DFT results

As measured, SiO2 (P42/mnm) has a highest zone-centre phonon of 966.2 cm⁻¹ (Raman). With r2SCAN meta-GGA, we obtain for SiO2 (R-3c) a highest vibration at Γ, without the longitudinal shift of 1215 cm⁻¹, a share of the strongest infrared line between 770 and 1250 cm⁻¹ in the strength of all of 48 %, a strength of the strongest infrared line between 770 and 1250 cm⁻¹ of 1272 km/mol per formula unit, a strength per volume of all the infrared lines between 770 and 1250 cm⁻¹ of 56.51 km/mol per Å³ and a strongest infrared line between 770 and 1250 cm⁻¹ of 1075 cm⁻¹.